Computed values

PBE predicts that tetragonal AgKO [I4/mmm] has an atomic volume of 23.1 Å^3/atom. Measurements on it find a volume of 22.40 Å³/atom (diffraction).
r2SCAN gives LiCrSe2 [P63/mmc] an atomic volume of 19.2 Å^3/atom.
r2SCAN+U predicts that orthorhombic HfFeO3 [Cmcm] has an atomic volume of 10.4 Å^3/atom.
PBE gives orthorhombic Ni2Si an atomic volume of 11.0 Å^3/atom. In experiments on it, the volume is 10.92 Å³/atom (diffraction).
r2SCAN predicts that CsSnIO6 [P312] has an atomic volume of 18.4 Å^3/atom.
r2SCAN+rVV10 gives tetragonal Be2TlLiS4 [I-4] an atomic volume of 18.1 Å^3/atom.
r2SCAN+D4 gives tetragonal HSF [P-4] an atomic volume of 13.2 Å^3/atom.
r2SCAN+U predicts that cubic Co4Cu3CeO12 [Im-3] has an atomic volume of 9.1 Å^3/atom.
r2SCAN gives Y2NbB4N [P63/mmc] an atomic volume of 11.4 Å^3/atom.
r2SCAN gives CeTh7 [Fm-3m] an atomic volume of 31.7 Å^3/atom.
r2SCAN+U predicts that rhombohedral CuFeB2O6 [R-3] has an atomic volume of 8.8 Å^3/atom.
r2SCAN+rVV10 predicts that monoclinic Cr3CsAs3 [P21/m] (ISPIN = 1) has an atomic volume of 23.0 Å^3/atom.
r2SCANh predicts that hexagonal TiCs2Ge3O9 [P63/m] has an atomic volume of 15.6 Å^3/atom. Experimentally, it has a volume of 15.46 Å³/atom (diffraction).
HSE06 gives tetragonal PtNa2H4 [I4/mmm] an atomic volume of 13.2 Å^3/atom. In experiments on it, the volume is 13.49 Å³/atom (diffraction).
r2SCAN gives PrCuBi2 [P4/nmm] an atomic volume of 26.2 Å^3/atom.
r2SCAN predicts that tetragonal In4Au4K [I4/m] has an atomic volume of 26.2 Å^3/atom.